Simulation summary

tetragonal TiRu<sub>5</sub>Si<sub>4</sub> (P4/mmm)
functional: MACE-MPA-0 (machine-learned potential)
ΔE<sub>f</sub>: -0.7 eV/atom

orthorhombic Ti<sub>6</sub>SnPb (Amm2)
functional: BEEF-vdW
DOS within ~0.4 eV of E<sub>F</sub>: 1.268 states/eV per atom
ΔH<sub>mix</sub> relative to Ti<sub>3</sub>Sn (Cmcm) and Ti<sub>3</sub>Pb (Cmcm): 2.392 meV per atom

monoclinic ordered W<sub>0.5</sub>Mo<sub>0.5</sub>Se<sub>2</sub> (Cm), at a pressure of 6 GPa
functional: optPBE-vdW
remark: without LO-TO splitting
top zone-centre optical mode: 333 cm^-1

rhombohedral LaHCl<sub>2</sub> (R3m)
functional: rVV10
remark: doubtful
harmonic average of the effective mass of holes over crystal directions: 1.799 m_e

orthorhombic Mg<sub>2</sub>SO (Cmmm)
functional: r2SCAN meta-GGA
longest O–neighbour distance in the first coordination sphere: 2.036 Å

trigonal ordered Mg<sub>0.5</sub>Hg<sub>0.5</sub>Te (P3m1)
functional: r2SCAN meta-GGA
remark: without LO-TO splitting
top zone-centre optical mode: 264 cm^-1

orthorhombic LaAg<sub>2</sub>Zn<sub>2</sub> (Fmmm)
functional: r2SCAN meta-GGA
DOS within ~0.4 eV of E<sub>F</sub>: 0.674 states/eV per atom

trigonal ordered Ga<sub>0.25</sub>Al<sub>0.75</sub>N (P3m1), +0.75% [0001] uniaxial strain
functional: r2SCAN meta-GGA
unit-cell parameter a: 3.121 Å
length of lattice vector c: 10.15 Å
ρ: 4.010 g/cc
mean nearest-neighbour distance: 1.902 Å
d<sub>min</sub>(Al–first shell): 1.895 Å
longest Al–neighbour distance in the first coordination sphere: 1.903 Å

monoclinic HfVSi<sub>2</sub>O<sub>7</sub> (C2)
functional: DFT (PBEsol)
ΔE<sub>f</sub>: -2.8 eV/atom

rhombohedral Cd<sub>2</sub>Hg<sub>2</sub>ZnTe<sub>5</sub> (R3m)
functional: optB88-vdW
cell volume per atom: 36 Å³/atom

Au1 Cr1 S2 (R-3m), +1% (10-10) biaxial strain
functional: mBEEF
largest atomic spin magnetic moment: 3.075 Bohr magnetons

tetragonal zinc tin antimonide (ZnSnSb<sub>2</sub>) (P-4m2)
functional: DFT-LDA
cell volume per atom: 30 Å³/atom

monoclinic Ag<sub>10</sub>InSn (C2/m), ε<sub>biax</sub> = +3% in the (001) plane, all other strains zero
functional: DFT (PBEsol)
lowest zone-center optical phonon frequency (negative if imaginary): 39.65 cm^-1

Li3Tl (Fm-3m)
functional: r2SCAN meta-GGA
cell volume per atom: 18 Å³/atom
measured: volume = 18.55 Å³/atom (diffraction)

monoclinic Ba<sub>2</sub>SrPbS<sub>4</sub> (P2/m)
functional: vdW-DF3-opt1
remark: doubtful
CBM effective mass: 0.47 m_e

orthorhombic FrCs<sub>3</sub>CuBr<sub>3</sub> (Amm2)
functional: vdW-DF2
ΔE<sub>f</sub>: -1.6 eV/atom

hexagonal PbAt<sub>2</sub> (P6<sub>3</sub>mc)
functional: r2SCAN+rVV10
unit-cell parameter a: 4.609 Å
length of lattice vector c: 14.54 Å
ρ: 7.787 g/cc
mean nearest-neighbour distance: 3.313 Å
d<sub>min</sub>(Pb–first shell): 3.313 Å
longest Pb–neighbour distance in the first coordination sphere: 3.313 Å

monoclinic Mg<sub>2</sub>Pd<sub>2</sub>Al (C2/m)
functional: r2SCAN meta-GGA
cell volume per atom: 17 Å³/atom

monoclinic BaSrPdPtH<sub>8</sub> (Cm)
functional: DFT-LDA
harmonic average of the effective mass of holes over crystal directions: 0.602 m_e

tetragonal BaCuPF (P4/nmm)
functional: r2SCAN+rVV10
cell volume per atom: 19 Å³/atom

cubic NiPd<sub>2</sub>Zn (Fm-3m), cell parameters taken from NiAu<sub>2</sub>Zn
functional: LAK
DOS within ~0.2 eV of E<sub>F</sub>: 0.948 states/eV per atom
average Fermi velocity: 2.164 10⁵ m/s
spin polarization near the Fermi level: -80.33 %
largest atomic spin magnetic moment: 1.013 Bohr magnetons

K2NaOBr (P4/mmm, tetragonal)
functional: HSE06 hybrid DFT
calculated direct band gap: 2.486 eV

HgAlSeI (P3m1), on the lattice of HgAlTeI
functional: r2SCAN meta-GGA
calculated direct band gap: 1.024 eV

tetragonal MoRu<sub>2</sub>Co (P4/mmm)
functional: PET-OMat-S (machine-learned potential)
polycrystalline shear modulus in the Voigt-Reuss-Hill approximation: 139.2 GPa
E<sub>Hill</sub>: 354.9 GPa
elastic tensor component C<sub>11</sub>: 385.1 GPa
elastic tensor component C<sub>12</sub>: 186.6 GPa
elastic tensor component C<sub>13</sub>: 210.1 GPa
elastic tensor component C<sub>33</sub>: 374.9 GPa